When the neutral hafnium vacancy in ScHf7Pt8Ge8 (space group F-43m) is calculated with r²SCAN, the change of the net moment by a vacancy is 0.00 μB.
We ran r²SCAN on MgCrO4 (space group P63mc) and found that its density is 3.21 g/cm³, its energy above competing phases is 62 meV/atom and its cohesive energy is 4.98 eV/atom.
When CaSnSe2 (space group I41/amd) is calculated with r2SCAN+rVV10, the bulk modulus is 54 GPa.
We ran r²SCAN on K8Zn4Ge4O15(O2) (space group P21) and found that its hole self-trapping energy is 1.41 eV and its depth of the self-trapped hole's level is 2.92 eV.
We ran r²SCAN on CaRuO4 (space group Pbcn) and found that its net magnetic moment is 0.00 μB per atom.
We ran r²SCAN on Ba7CuAl17Se32 (space group P1) and found that its density is 4.09 g/cm³, its energy above competing phases is 45 meV/atom and its cohesive energy is 4.20 eV/atom.
When the Y4ON(103) surface (space group P21/m) is calculated with r²SCAN, the surface energy is 1.19 J/m².
When MgV6Cu7 (space group C2/m) is calculated with r²SCAN, the shear modulus is 51 GPa and the Young's modulus is 137 GPa.
When the (301) surface of Ga2Al7 (space group Immm) is calculated with r²SCAN, the surface energy is 0.80 J/m².
We ran r2SCAN+U fit to orders on rhombohedral BiFeO3 (space group R3c) (transition: Néel) and found that its mean-field Néel temperature by the fit to orders is 785 K, its Curie-Weiss temperature by the fit to orders is -913 K, its magnon bandwidth by the fit to orders is 82 meV and its magnon speed by the fit to orders is 28.6 km/s. In the lab, BiFeO3 (R3c) shows a highest magnon energy of 72.5 meV (at 5 K, by inelastic neutron scattering, on co-aligned single crystals).
We ran HSE on Li2Mg3ZrO6 (space group C2/m) and found that its calculated band gap is 6.33 eV.
We ran an optimally tuned hybrid (PBE-based) on K2SbOF5 (space group P31) and found that its tuned share of exact exchange at short range is 30.7 % and its spread of the Wannier function that it's tuned on is 1.59 Å².
When the Fe2O(NO3)4(131) surface (space group Fdd2) is calculated with r2SCAN+U+rVV10 (remark: may be polar), the surface energy is 0.29 J/m².
When L12 Co3Pt is calculated with r²SCAN, the density is 12.65 g/cm³, the energy above competing phases is 33 meV/atom, the cohesive energy is 5.05 eV/atom and the states at Fermi level is 0.61 per eV per atom.
We ran BEEF-vdW, on RPBE's structures on the Ti6SiN4(130) surface (space group Cmcm) and found that its adsorption energy of OH by BEEF-vdW is -2.02 eV, its adsorption energy of Cl by BEEF-vdW is -2.54 eV and its adsorption energy of Cl less that of OH by BEEF-vdW is -0.52 eV.
We ran r2SCANh on Sr2PaN3 (space group C2/m) and found that its net magnetic moment is 0.00 μB per atom.
We ran r2SCAN+rVV10 on MnW4(NO)(N3)23 (space group P1) and found that its density is 2.77 g/cm³, its energy above competing phases is 671 meV/atom and its cohesive energy is 4.45 eV/atom.
When calcite-type ZnCO3 is calculated with G0W0 with the Bethe-Salpeter equation (from r2SCAN) (remark: estimated for the indirect exciton, with the direct one at 6.13 eV), the calculated optical gap by G0W0 and the Bethe-Salpeter equation is 5.17 eV.
We ran GGA-PBEsol on LaPrHo2Sb2Se2 (space group I4/mmm) and found that its bulk modulus is 72 GPa.
When K3PtO4 (space group P4/mmm) is calculated with r²SCAN, the calculated least direct gap is 1.07 eV.
When the Co2NiPt3(0001) surface (space group P-3m1) (slab: large) is calculated with RPBE, the adsorption energy of O by RPBE is 1.87 eV.
When Zr10Ni4Pt6In6Sb3Te (space group P1) is calculated with r²SCAN, the bulk modulus is 133 GPa.
When the (001) surface of TiNbAl (space group I4mm) is calculated with GGA-PBEsol, the surface energy is 1.79 J/m².
We ran r²SCAN on Dy5Lu3Mg2Ir2 (space group F-43m) and found that its shear modulus is 25 GPa and its Young's modulus is 65 GPa.